First-principles data

| compound | space group | case | functional | remark | result | lab value |
|---|---|---|---|---|---|---|
| SnCu2Tl2Se4 | C2/m | - | DFT-PBEsol | - | ΔHf -0.32 eV per atom | - |
| CaLa2Ni4Ga2 | C2/m | - | DFT-r2SCAN | - | lattice parameter along the a axis 10.28 angstrom; b lattice parameter 4.162 angstrom; unit-cell edge length c 8.203 angstrom; theoretical density 6.638 g/cm3; mean nearest-neighbour (NN) spacing 2.573 angstrom; conventional unit-cell parameter β 99.50 ° | - |
| Ti3Sn | Pm-3m | - | DFT (LDA) | - | compression modulus 131 GPa | - |
| wurtzite MgTe | - | - | r²SCAN+D3(BJ) | - | calculated band-gap energy 3.25 eV | band gap 3.49 eV (β, wurtzite, direct) |
| Sc3SbTe2 | C2/m | Immm atomic arrangement | DFT-r2SCAN | - | lattice parameter along the a axis 7.204 angstrom; b lattice parameter 12.54 angstrom; unit-cell edge length c 4.172 angstrom; theoretical density 5.526 g/cm3; mean nearest-neighbour (NN) spacing 2.908 angstrom | - |
| alpha-KrF2 | I4/mmm | at a pressure of 4 GPa | HSE06+D3 | doubtful | reciprocal of the direction-averaged inverse hole effective mass 2.162 mₑ | - |
| C22F14 | C2/m | - | PET-MAD-S 1.6+D3(BJ) (machine-learned potential) | - | average volume per atom 12.3 A^3/atom | volume 12.50 Å³/atom (diffraction) |
| InScSi2O7 | Imma | (001) biaxial strain, ε∥ = -3%, ε⊥ = 0 | DFT-r2SCAN | - | strain-induced change in total energy 37.91 meV per atom; mean in-plane stress (negative in compression) -22.43 GPa | - |
| NbSiSe | P4/nmm | under biaxial strain of +1.6% in the (001) plane | r²SCAN+D3(BJ) | - | (001) out-of-plane strain -1.686 % | - |
| Tl3AgAu2Ca3 | P-62m | (0001) biaxial strain, ε∥ = +3%, ε⊥ = 0 | DFT-PBEsol | doubtful | electronic density of states near the Fermi level (within about 0.2 eV) 0.555 states/eV per atom; strain-induced change in total energy 16.35 meV per atom | - |
| hexagonal GaInO3 | P63/mmc | +1.12% [11-20]/[0001] shear strain | DFT (LDA) | - | calculated band-gap energy 1.49 eV | unstrained GaInO3 (β-Ga2O3 type, C2/m): band gap 3.3 eV (approximate) |
| CuK4RbAs2 | R-3m | - | HLE16 | - | electron band mass 0.28 mₑ | - |
| ZrPbAl2O6 | R3 | R3 atomic arrangement with 23% mixed pairs | SevenNet-l3i5 (machine-learned potential) | - | average volume per atom 11.7 A^3/atom | - |
| ordered Hf0.75Zr0.25N | Pm-3m | - | PET-MAD-S 1.6 (machine-learned potential) | - | lowest zone-centre optic mode frequency (negative when imaginary) 113.5 cm-1 | - |
| CuNa5N2 | I4/mmm | at a pressure of 6 GPa | DFT-r2SCAN | - | lattice parameter along the a axis 6.328 angstrom; unit-cell edge length c 7.924 angstrom; theoretical density 2.161 g/cm3; mean nearest-neighbour (NN) spacing 2.070 angstrom; min. Na–1NN distance 2.152 angstrom; d_max from Na to its first coordination shell 2.244 angstrom | - |
| HfO | P-62m | uniaxial strain ε = -3% along [11-20] | HSE12s+SOC | - | calculated smallest valence-to-conduction band gap at the same k-point 0.491 eV | - |
| LaTeSe2O | P4/nmm | (001) biaxial strain, ε∥ = +2.25%, ε⊥ = 0 | DFT-PBEsol | - | electronic density of states near the Fermi level (within about 0.2 eV) 0.180 states/eV per atom; mean in-plane stress (negative in compression) 4.006 GPa | - |
| AlIn2Cd3 | Cmmm | (001) biaxial strain, ε∥ = -3.6%, ε⊥ = 0 | DFT-PBEsol | doubtful | strain-induced change in total energy 25.87 meV per atom | - |
| Os2Sc | Fd-3m | fixed NpOs2 cell | DFT-PBEsol | - | calculated band-gap energy 0.00 eV | unstrained Os2Sc (P63/mmc): band gap 0 eV (a metal, no gap) |
| Zr4AsSe5 | C2/m | +2.4% biaxial strain in the (001) plane | optB86b-vdW | - | electronic density of states near the Fermi level (within about 0.2 eV) 0.446 states/eV per atom | - |
| MgGeTeO6 | P312 | - | DFT-PBEsol | - | compression modulus 131 GPa | - |
| Ba3P2O2S6 | P-3m1 | - | DFT-PBEsol | - | electron band mass 0.50 mₑ | - |
| Cu5Zn4Ga | P4/mmm | - | BEEF-vdW | doubtful: it includes the strain energy of another functional's geometry | ΔHf -0.04 eV per atom | - |
| Ni3Pt2Mo3Mn2 | P4/mmm | - | r²SCAN-L | - | calculated band-gap energy 0.00 eV | - |
| Ga2Au2HfMg2 | R-3m | - | DFT-HSE06 | doubtful: it includes the strain energy of another functional's geometry | ΔHf -0.44 eV per atom | - |
| Co3Ir | Imm2 | under biaxial strain of +0.8% in the (001) plane | DFT-HSE06 | - | magnetic moment per atom 1.72 μB/atom | - |
| ZrGeSiN4 | Imma | under biaxial strain of +1% in the (001) plane | DFT-r2SCAN | - | lattice parameter along the a axis 6.015 angstrom; b lattice parameter 6.031 angstrom; unit-cell edge length c 8.365 angstrom; theoretical density 5.428 g/cm3; mean nearest-neighbour (NN) spacing 1.897 angstrom; min. N–1NN distance 1.762 angstrom | - |
| Ta2W3Sn | Cmmm | - | DFT-PBEsol | - | electronic density of states near the Fermi level (within about 0.2 eV) 0.587 states/eV per atom | - |
| ordered Ta0.5Nb0.5W3 | Cmmm | - | DFT-PBEsol | - | average volume per atom 16.1 A^3/atom | - |
| Ge3Bi2Te6 | R-3m | - | DFT-r2SCAN | - | reciprocal of the direction-averaged inverse hole effective mass 0.112 mₑ | - |
| CuAlS2 | P63/mmc | - | DFT-HSE06 | - | calculated band-gap energy 2.50 eV | CuAlS2 (chalcopyrite): band gap 3.5 eV (approximate) |
| LaBi | P4/mmm | at 3 GPa | DFT-PBEsol | - | average volume per atom 29.5 A^3/atom | - |